First-principles data

With PBEsol+D3(BJ), we obtain for SrCd₃Al₂ [P6/mmm] a N(E) within ~0.2 eV of EF of 0.334 states/eV per atom.
Calculations on Ba2YAgO4 [P4/mmm] (at 10 GPa) with rSCAN yield an average volume per atom of 18 Å³ per atom.
Calculations on CaPdSi3 [Cmmm] with HSE06 hybrid DFT yield an average volume per atom of 18 Å³ per atom.
Calculations on V₂MoO₈ [Cmm2] (+2% biaxial strain parallel to (010)) with r2SCAN meta-GGA yield a cell length a of 3.728 Å, a b lattice parameter of 19.00 Å, a c of 4.154 Å, a calculated density of 3.678 g/cc, an avg. NN distance rNN of 1.735 Å and a shortest bond length from V to its first coordination sphere of 1.596 Å. In experiments on V2MoO8 (Cmm2), a = 3.62, b = 19.4, c = 4.13 Å (diffraction, on the paper's own axes).
With RPA@r2SCAN, we obtain for Sc₂WMo [P4mm] an E_f of 0.1 eV/atom.
Calculations on In₃BP₄ [Imm2] (+2.4% biaxial strain parallel to (001)) with HSE06 hybrid DFT (remark: doubtful) yield a calculated bandgap of 0.4 eV.
Calculations on LaTlSe₂ [R3̄m] with r2SCAN meta-GGA yield an electron effective mass m* of 1.26 m_0.
Calculations on R-phase BiFeO₃ (+1.8% shear, axes [0001] and [112̄0]) with r2SCAN meta-GGA yield an electron effective mass m* of 3.75 m_0.
With MS2, we obtain for PbSnTe₂ [Pmm2] (remark: doubtful: it includes the strain energy of another functional's geometry) an E_f of -0.3 eV/atom.
Calculations on Hf₄C₂TeSe [P6̄m2] with SevenNet-l3i5 (machine-learned potential) yield a frequency of the lowest Γ-point optical mode (negative values denote imaginary frequencies) of 43.39 cm^-1.
Calculations on AuBiTe [C2/c] (+0.8% biaxial strain parallel to (001)) with HSE06 hybrid DFT yield a calculated direct band gap of 0.834 eV, a strain energy of 0.680 meV per atom and an average in-plane normal stress (+ tensile, − compressive) of 0.506 GPa.
Calculations on Lu₂Mo₂C₃ [C2/m] (-1.5% biaxial strain parallel to (001)) with SCAN yield a calculated bandgap of 0.0 eV.
Calculations on LaYTi2O6 [P4/mmm] with vdW-DF-cx yield a N(E) within ~0.2 eV of EF of 0.406 states/eV per atom.
With PET-OMat-S (machine-learned potential), we obtain for LaLuO₃ [P3m1] an average volume per atom of 15 Å³ per atom.
Calculations on AgAlO2 [P63/mmc] (-1.2% biaxial strain in the (11-20) plane) with HSE06 hybrid DFT yield a perpendicular strain ε⊥ along the (112̄0) normal of 0.647 %.
With DFT (PBEsol), we obtain for Fe₂Pd₃Pt₂Ni [Amm2] ([010] axis strained uniaxially by -4.5%) (remark: doubtful) a strain energy of 27.69 meV per atom.
With r2SCAN meta-GGA, we obtain for TiGa₄ [Im3̄m] an average volume per atom of 21 Å³ per atom.
Calculations on AuGeSb [F4̄3m] ([110] axis strained uniaxially by +3%) with DFT-LDA yield a N(E) within ~0.2 eV of EF of 0.294 states/eV per atom and a mean Fermi speed of 7.611 10⁵ m/s.
Calculations on Sr2MgMoO6 [P-1] with DFT (PBEsol) yield a calculated direct band gap of 2.229 eV. In the lab, Sr2MgMoO6 (P-1) shows an optical gap of 2.7 eV (at room temperature, from the onset of optical absorption).
Calculations on Fe2CoPd3Ni2 [R3m] with EAM (force field) (remark: without LO-TO splitting) yield a highest phonon wavenumber at q = 0 (without LO–TO splitting) of 281 cm^-1.
With SevenNet-l3i5 (machine-learned potential), we obtain for Sr6SnSiO2 [P4/mmm] (remark: without LO-TO splitting) a highest phonon wavenumber at q = 0 (without LO–TO splitting) of 267 cm^-1.
Calculations on infinite-layer SrCuO2 [P4/mmm] with PBEsol+DMFT yield a maximum PM-phase persistent d-shell moment of 0.167 μ_B, an instantaneous d-shell moment (maximum over sites) of 0.752 μ_B and a QP mass enhancement of 1.615.
With DFT (PBEsol), we obtain for AgCdHgBSe₄ [I4̄] ([100] axis strained uniaxially by +3%) an average volume per atom of 24 Å³ per atom.
Calculations on VAu₃ [Pm3̄m] with vdW-DF-C09 yield an average volume per atom of 17 Å³ per atom.
With PBEsol+DMFT, we obtain for hcp Fe [P6₃/mmc] (+3.6% shear, axes [112̄0] and [11̄00]) a maximum PM-phase persistent d-shell moment of 0.301 μ_B, an instantaneous d-shell moment (maximum over sites) of 1.853 μ_B and a QP mass enhancement of 1.533.
Calculations on Ag₂MnSiS₄ [I4̄2m] (++− spin pattern) with B3LYP yield a largest local magnetic moment (spin contribution) of 4.199 μ_B and an energy relative to the ferromagnetically initialized state of -4.145 meV per Mn atom.
With PET-OMat-S (machine-learned potential), we obtain for Ta2V2CrRh [P-1] an average volume per atom of 15 Å³ per atom.
With r2SCAN meta-GGA, we obtain for Sc₈Si₂N₂Se₃S [C2/m] a N(E) within ~0.4 eV of EF of 0.306 states/eV per atom.
Calculations on Hf₂Ir₂Co₂InGa [P4̄m2] with DFT-LDA (remark: doubtful: it includes the strain energy of another functional's geometry) yield an E_f of -0.5 eV/atom.
Calculations on Ti₄PdCu [P4/mmm] with vdW-DF2 yield a N(E) within ~0.2 eV of EF of 0.591 states/eV per atom.
Calculations on Zr₅Cu₂Zn [I4/mmm] with DFT (PBEsol) yield an E_f of -0.1 eV/atom.
With r2SCAN meta-GGA, we obtain for LuSeO₃F [P1̄] (-1% biaxial strain parallel to (001)) a mh* (harmonic average over directions) of 1.996 m_0, a strain energy of 2.057 meV per atom and an average in-plane normal stress (+ tensile, − compressive) of -1.438 GPa.